Simulation summary

When NbFeBC in P4/nmm is calculated with GAM (remark: doubtful), the volume is 10 Å³/atom.
When rutile-type RuO₂ (-1% isotropic strain within the (001) plane) is calculated with MACE-MPA-0 (machine-learned potential), the volume is 11 Å³/atom. In experiments on unstrained RuO2 (P42/mnm), the volume is 10.46 Å³/atom (diffraction).
We ran DFT-HSE06 on ScCrFe2C in P4/mmm (remark: doubtful: it includes the strain energy of another functional's geometry) and found that its energy of formation is 0.2 eV/atom.
We ran DFT-HSE06 on NaCuCdS₂ in P3m1, #156 (at 1.5 gigapascals) (remark: doubtful) and found that its hole mass (harmonic mean over directions) is 0.417 m_e.
We ran AM05 on In3GaAl2Sb6 in C222 (remark: doubtful: the gap is so narrow that the bands may be inverted) and found that its mean electron mass is 0.02 m_e.
When LaPt2Zn2 in I4/mmm is calculated with DFT-HSE06, the bulk modulus is 107 GPa.
When TiNi₂Pt in P4/mmm, #123 (+1.5% isotropic strain within the (001) plane) is calculated with DFT-r2SCAN, the strain normal to the (001) plane is -1.575 %.
We ran M06-2X on In₇GaSb₅As₃ in P3m1, #156 (remark: doubtful) and found that its calculated smallest direct gap is 1.612 eV.